Computed values

| Compound | Space group | System | measured | Functional | Remark | Result |
|---|---|---|---|---|---|---|
| Al2Sn4O11 | P-1 | - | - | r²SCAN+rVV10 | - | direction-averaged CLTE at 300 K (full QHA with r2SCAN) 2.7 ppm/K; r²SCAN fraction of the positive part of CTE(300 K) compensated by modes with γ_i < 0 17 % |
| Cd2ZnSe3 | Imm2 | - | - | derived from AMSET without the carriers' screening of phonons (r²SCAN's bands fitted to HSE06's, with spin-orbit coupling), and from the phonons' Boltzmann equation (r²SCAN+rVV10) | - | maximum n-type thermoelectric figure of merit at 900 K (κ_L scaled from 300 K) 0.286 |
| trigonal RaGe4O9 | P321 | - | - | HSE | - | calculated E_gap 5.02 eV |
| rock-salt BaSe | Fm-3m | - | - | r²SCAN+rVV10 | - | magnetic moment 0.00 μ_B/atom |
| triclinic strontium metagermanate | P-1 | - | SrGeO3 (cubic perovskite, Pm-3m): smallest direct gap = 3.5 eV | HSE | - | calculated direct gap E_g^dir 5.15 eV |
| monoclinic dirubidium tungstate | C2/m | - | - | r²SCAN | - | static dielectric constant ε_0 6.2 |
| orthorhombic Ta3O7F | Cmm2 | - | - | r²SCANh | - | high-frequency relative permittivity 4.70; min ω_opt(Γ) 54 1/cm; highest Γ-point phonon frequency including LO–TO splitting 988 1/cm |
| Pt3Si | C2/m | - | - | r²SCAN | - | B_0 219 GPa |
| Ca2Zr3O8 | C2/m | temperature: 300, mass of: Ca, mass: 160.0 | - | Boltzmann equation in r²SCAN, with Ca's mass set to 160 | - | κ_l,avg (300 K, BTE, r2SCAN, mass of one element modified) 5.38 W m-1 K-1; lattice thermal conductivity along the most conductive direction at 300 K (BTE, r2SCAN, atomic mass of one element changed) 6.28 W m-1 K-1; κ_lat along the lowest-conductivity axis (T = 300 K, BTE, r²SCAN, mass of one atomic species changed) 4.53 W m-1 K-1; r2SCAN-BTE phonon thermal conductivity anisotropy factor (highest/lowest direction) at 300 K after changing the atomic mass of one element 1.39; r2SCAN BTE isotope-pure κ_ph at T = 300 K, averaged over directions, with one element assigned a different mass 5.44 W m-1 K-1; mean relative phonon linewidth at 300 K (BTE, r2SCAN, one element's mass changed) 2.08 % |
| orthorhombic CoZrSi | Pnma | - | - | r²SCAN+DMFT at 600 K with a fixed double counting, paramagnetic, with an assumed rate for phonons | with mostly assumed scattering | electrical resistivity at 600 K from dynamical mean-field theory 110.6 micro-ohm cm; DMFT thermopower in the paramagnetic state at 600 K 7 μV/K |
| K2Mo3O10 | C2/c | - | - | r²SCANh | - | formation energy -2.17 eV/atom |
| quaternary Heusler MnCoNiSn | F-43m | - | - | r²SCAN | - | B_0 154 GPa |
| Pb2CrO5 | C2/m | carriers: holes | - | HSE | - | HSE06 hole effective mass along the lightest direction 1.08 m_e; assured DOS mass m_d* for holes from HSE06 3.84 m_e; valence band complexity factor N_v*K* from HSE06 3.2; assured p-type complexity factor at the HSE06 level 3.2; smallest HSE06-calculated vertical energy distance from the hole band to the next band near the VB edge 0.34 eV |
| tetragonal H6O2TiF6 | P4_12_12 | - | - | r²SCAN+rVV10 | - | magnetic moment 0.00 μ_B/atom |
| cubic Lu2CaO4 | Fd-3m | - | - | r²SCAN | - | BTE-calculated LTC along the a axis at 600 K using r2SCAN 6.81 W m-1 K-1; r2SCAN lattice thermal conductivity κ_L in the b direction at 600 K from the phonon Boltzmann equation 6.81 W m-1 K-1; lattice thermal conductivity along [001] at 600 K obtained by solving the BTE with r2SCAN force constants 6.81 W m-1 K-1; phonon mean free path at 50% cumulative lattice thermal conductivity at 600 K (BTE, r2SCAN) 73.0 nm; r2SCAN-BTE orientationally averaged lattice thermal conductivity at 600 K in the isotopically pure limit 6.82 W m-1 K-1; fractional four-phonon contribution to the inverse lifetime of heat-carrying phonons at 600 K from Boltzmann transport theory at the r2SCAN level 7.3 % |
| monoclinic Mg3Sr2H10 | C2/m | - | - | DD-r²SCANH with spin-orbit coupling | - | calculated E_gap 4.95 eV |
| cubic GaCe3 | Pm-3m | - | - | r²SCAN | - | formation energy -0.33 eV/atom |
| monoclinic ZnLaGe2(111) surface | P2_1/m | - | - | r²SCAN | - | surface energy 0.67 J m-2 |
| orthorhombic TlAuSb | Pna2_1 | - | - | r²SCAN | - | mass per unit volume 10.80 g/cc; ΔE vs. competing phases -14 meV atom⁻¹; cohesive energy E_c 2.80 eV/atom; total DOS at the Fermi energy 0.17 per eV per atom |
| monoclinic Ni2AcGe2 | C2/c | - | - | r²SCAN | - | spin polarization of the current (negative for minority spin) 0.00 %; minimum plasma energy ħω_p over all directions 2.89 eV; max. eigenvalue of the ω_p tensor 3.40 eV; resistivity–mean free path product 18.6 10⁻¹⁶ Ω m²; ρλ figure of merit along the optimum axis 16.9 10⁻¹⁶ Ω m²; resistivity–mean free path product along the least favorable axis 20.5 10⁻¹⁶ Ω m² |
| tetragonal Cu2SrO2 | I4_1/amd | temperature: 300 | - | PET-MAD, anharmonic (SCPH), static frequency at 300 K, on a structure that the potential relaxed and DFT didn't | - | static frequency of the lowest Γ-point optical phonon at 300 K from SCPH with a machine-learned potential 58 1/cm |
| cubic zinc chromite | Fd-3m | - | linear thermal expansion coefficient = 7.1 10⁻⁶/K (spinel, listed for 800 °C) | r²SCAN | - | direction-averaged CLTE at 300 K (full QHA with r2SCAN) 4.9 ppm/K; r²SCAN fraction of the positive part of CTE(300 K) compensated by modes with γ_i < 0 3 %; thermoelastic relaxation strength at 300 K (r2SCAN) 4.22 parts per thousand |
| trigonal Pt2BaO6 | P-31m | - | - | r²SCAN | - | formation energy -1.15 eV/atom |
| orthorhombic AgNi2La2 | Cmmm | - | - | isotropic Eliashberg theory in r²SCAN | - | superconducting critical temperature T_c (isotropic Migdal–Eliashberg, r2SCAN, with any spin–orbit coupling correction) 1.5 K |
| chalcopyrite zinc silicon diphosphide | - | - | density = 3.39 g/cm³ (X-ray) | r²SCAN+rVV10 | - | mass per unit volume 3.44 g/cc; ΔE vs. competing phases -161 meV atom⁻¹; cohesive energy E_c 3.79 eV/atom |
| Zr8O3N2 | C2/m | - | - | r²SCAN | - | λ⟨ω²⟩ (r2SCAN) 287 meV²; logarithmic average phonon frequency ω_log in r2SCAN 23.2 meV |
| ScHf3Zr2 | P-62m | (30-31) surface | - | r²SCAN | - | surface energy 1.93 J m-2 |
| monoclinic BaKBP2O8 | Cc | - | BaKBP2O8 (tetragonal, I-42d): density = 3.378 g/cm³ (single crystal, calculated from X-ray cell) | r²SCAN | - | mass per unit volume 3.35 g/cc; ΔE vs. competing phases -16 meV atom⁻¹; cohesive energy E_c 5.71 eV/atom |
| monoclinic GaHg2CuS4(010) surface | Cm | - | - | r²SCAN | - | surface energy 0.21 J m-2 |
| orthorhombic dihafnium nitride(120) surface | Pnnm | - | - | r²SCAN | - | work function 3.93 eV |
| Sc6CoTe2 | P-62m | - | - | r²SCAN | - | mass per unit volume 4.96 g/cc; ΔE vs. competing phases -8 meV atom⁻¹; cohesive energy E_c 4.41 eV/atom; total DOS at the Fermi energy 0.68 per eV per atom |
| orthorhombic Fe6BC(210) surface | Pmc2_1 | - | - | r²SCAN | - | work function 4.41 eV |